* PbGeCO6 (P2), at 7.5 GPa: rev-vdW-DF2 calculated smallest direct gap 0.947 eV
* TiS2, two-dimensional structure: PBE+rVV10L calculated smallest direct gap 1.026 eV
* rhombohedral CsICl2 (R-3m), +1.5% shear strain between [0001] and [1-100]: GW (G0W0@PBE) calculated smallest direct gap 4.765 eV
* ScTeCl, two-dimensional structure, +2% biaxial strain in its plane: HSEsol calculated smallest direct gap 2.449 eV
* monoclinic YScIn2N4 (Cm), +2% biaxial strain in the (100) plane, other dimensions held: revPBE calculated smallest direct gap 1.078 eV
* MgGeN2 (P3m1): hybrid DFT (HSE06) calculated smallest direct gap 1.450 eV; vs experimental value: MgGeN2 (Pna21): band gap 4.28 eV (film, optical transmittance)
* Au8O3S (P-42m): PBEsol0 calculated smallest direct gap 2.326 eV
* MoWO6 (P4mm), -1.2% biaxial strain in the (110) plane: HSE06@PBE (remark: doubtful: the cells may differ in a second way, such as a distortion that only some of them made, so their differences needn't come from the stated change) calculated smallest direct gap 1.511 eV
* tetragonal WSiO4 (I41md): AM05 calculated smallest direct gap 0.305 eV
* chalcopyrite CuInSe2 (I-42d): B3LYP calculated smallest direct gap 0.859 eV; vs experimental value: band gap 0.98 eV (chalcopyrite)
* rhombohedral GaCdInO4 (R3m): DFT (PBEsol) calculated smallest direct gap 0.645 eV
* trigonal Mo4S7Se (P3m1), -1.5% biaxial strain in the (0001) plane: GFN1-xTB (tight binding) (remark: doubtful: it relaxed to a cell whose proportions differ from the given one's by over 8%) calculated smallest direct gap 0.907 eV